Crystal, Symmetry, Case, Functional, Calculated lowest direct band-gap energy E_dir [eV], measured
Ga₂AlAs₃, "Imm2, no. 44", -1.5% (001) biaxial strain, HSE06@PBE, 1.784, -
alpha-GaPO₄, -, "+3.6% biaxial strain in (0001), no Poisson relaxation", LDA, 4.684, unstrained GaPO4 (P3121): band gap = 7.1 eV
Ga₂AlPAs₂, "I4̄m2, no. 119", +1% (001) biaxial strain, GGA-PBE, 0.952, -
Cd2I3Cl, R-3m, -0.8% biaxial strain in the (0001) plane, HSE06@PBE, 2.682, -
ScYGaN3, C2/c, -, HSEsol, 1.965, -
alpha-CsPbI₃, "Pm3̄m, no. 221", -, HSE06@PBE, 1.961, -
Ga₄Al₂P₃Sb₃, "P4̄m2, no. 115", -, GW (G0W0@PBE), 0.850, -
14H-SiC, "P3m1, no. 156", +0.8% uniaxial strain parallel to [11̄00], r2SCAN+D3(BJ), 3.309, "unstrained SiC (cubic, F-43m): smallest direct gap = 6.0 eV (300 K)"
LuScAl₂O₆, "Imm2, no. 44", keeping the LaScAl₂O₆ lattice, GGA-PBEsol, 3.562, -
baddeleyite-type TiO2, P21/c, +3% biaxial strain in the (100) plane, HSE, 3.834, "unstrained TiO2 (anatase, I41/amd): smallest direct gap = 3.5 eV"
BP, "P6̄m2, no. 187", -1% (0001) biaxial strain, HSE06@PBE, 1.197, "BP (F-43m): smallest direct gap = 4.25 eV (film, photo- and electroreflectance)"
InGaPAs, "Cm, no. 8", -2.25% (001) biaxial strain, GGA-PBE, 0.185, -